DFT results

We ran r²SCAN on Al2AsSb (space group P3m1) and found that its calculated electronic band gap is 0.75 eV.
We ran GGA-PBEsol on the Ga2ZrSc (110) surface (space group No. 47) (9.6-Å-thick slab) and found that its calculated electronic band gap is 0.00 eV.
When the TiHfSi4 (010) surface (space group No. 38) (3.6-Å-thick slab) is calculated with r²SCAN, the calculated electronic band gap is 0.00 eV.
We ran vdW-DF-cx on the (11-20) surface of TiNbCN (space group P3m1) (5.9 Å film) and found that its calculated electronic band gap is 0.00 eV.
When Hf2SrPbO6 (space group No. 123) is calculated with GGA-PBE (remark: doubtful), the calculated electronic band gap is 3.14 eV.
When ZnS0.5Te0.5 (alloy) is measured, the band gap is 2.36 eV. When Zn2STe (space group No. 156) is calculated with HSE06@PBE, the calculated electronic band gap is 1.12 eV.
In the lab, bulk AgO4I (I41/a) shows an optical gap of 1.69 eV (powder, direct, UV-vis diffuse reflectance). We ran GGA-PBEsol on the AgO4I (100) surface (space group No. 121) (10.4-Å-thick slab) (remark: doubtful) and found that its calculated electronic band gap is 0.35 eV.
When PdAg2O2 (space group No. 71) is calculated with HSE03, the calculated electronic band gap is 0.90 eV.
We ran GGA-PBE on a two-dimensional structure of BiSbSe2Te and found that its calculated electronic band gap is 0.82 eV.
When the Al5Mn2 (100) surface (space group No. 127) (8.8-Å-thick slab) is calculated with GGA-PBEsol, the calculated electronic band gap is 0.00 eV.
We ran LDA on the SnCdSb2 (11-20) surface (space group No. 160) (7.1-Å-thick slab) and found that its calculated electronic band gap is 0.00 eV.
In experiments on bulk RhLaGe3 (I4mm), the band gap is 0 eV (a metal, no gap). We ran vdW-DF-C09 on the RhLaGe3 (100) surface (space group No. 107) (6.6-Å-thick slab) and found that its calculated electronic band gap is 0.00 eV.
When Cu4NaS4 (space group No. 164) is calculated with GGA-PBE, the calculated electronic band gap is 0.00 eV.
When the (11-20) surface of ScNbC2 (space group R-3m) (6.3 Å film) is calculated with GGA-PBEsol, the calculated electronic band gap is 0.00 eV.
When the Sn2Hf (0001) surface (space group No. 180) (12.6-Å-thick slab) is calculated with GGA-PBEsol, the calculated electronic band gap is 0.00 eV.
We ran GGA-PBE on the Al4GaN5 (100) surface (space group No. 12) (8.4-Å-thick slab) and found that its calculated electronic band gap is 0.00 eV.
We ran PBE0 on KCsF2 (space group No. 123) and found that its calculated electronic band gap is 7.61 eV.
When a two-dimensional structure of Sn2HfS5Se (space group No. 8) (1 monolayer) is calculated with HSE06@PBE, the calculated electronic band gap is 1.54 eV.
Measurements on bulk HgTe (F-43m) find a band gap of 0 eV (a semimetal, at an unstated temperature). We ran HSE06@PBE on the cinnabar-type mercury telluride (10-10) surface (17.8-Å-thick slab) and found that its calculated electronic band gap is 1.34 eV.
Measurements on Sn (α, Fd-3m) find a band gap of 0.0 eV (300 K). We ran GGA-PBEsol on R8 Sn (space group R-3) and found that its calculated electronic band gap is 0.00 eV.
Experiment gives bulk Cu2O (cuprite, Pn-3m) a band gap of 2.0 eV. We ran HSE on a (111)-oriented surface of cuprite (cuprous oxide) (7.4-Å-thick slab) and found that its calculated electronic band gap is 1.88 eV.
When bulk TlNi2S2 (I4/mmm) is measured, the band gap is 0 eV (a metal, no gap). When the TlNi2S2 (101) surface (space group No. 139) (7.1-Å-thick slab) is calculated with LDA, the calculated electronic band gap is 0.00 eV.
When Cs3OI (space group No. 194) is calculated with rSCAN, the calculated electronic band gap is 1.82 eV.
We ran PBE0@PBE on a two-dimensional structure of 3R-molybdenum disulfide (space group No. 160) (3L) and found that its calculated electronic band gap is 2.17 eV.
When the (11-20) surface of ZrTiN2 (space group R-3m) (7.7 Å film) is calculated with LDA, the calculated electronic band gap is 0.00 eV.
When the (100) surface of PbSbO2Cl (space group Cmcm) (5.7 Å film) is calculated with HSE, the calculated electronic band gap is 2.87 eV.
When the Cd3SeS2 (100) surface (space group No. 44) (8.4-Å-thick slab) is calculated with HSE06@PBE, the calculated electronic band gap is 2.42 eV.
In experiments on CaSb2 (P21/m), the band gap is 0 eV (a metal, no gap). When CaSb2 (calcium diantimonide) (space group No. 63) is calculated with GGA-PBE, the calculated electronic band gap is 0.00 eV.
We ran PBE+D3(BJ) on RbCsGeF6 (space group No. 216) and found that its calculated electronic band gap is 5.97 eV.
Measurements on bulk Hf2SSe3 (alloy, P-3m1) find a band gap of 1.35 eV (300 K, optical absorption edge). When a two-dimensional structure of Hf2SSe3 (space group No. 12) (3L) is calculated with optB88-vdW, the calculated electronic band gap is 0.60 eV.
When the ZnCd3Se2Te2 (010) surface (space group No. 8) (8.9-Å-thick slab) is calculated with GGA-PBE, the calculated electronic band gap is 1.41 eV.
We ran GGA-PBE on the TiGe2O6 (001) surface (space group No. 5) (5.8-Å-thick slab) and found that its calculated electronic band gap is 2.52 eV.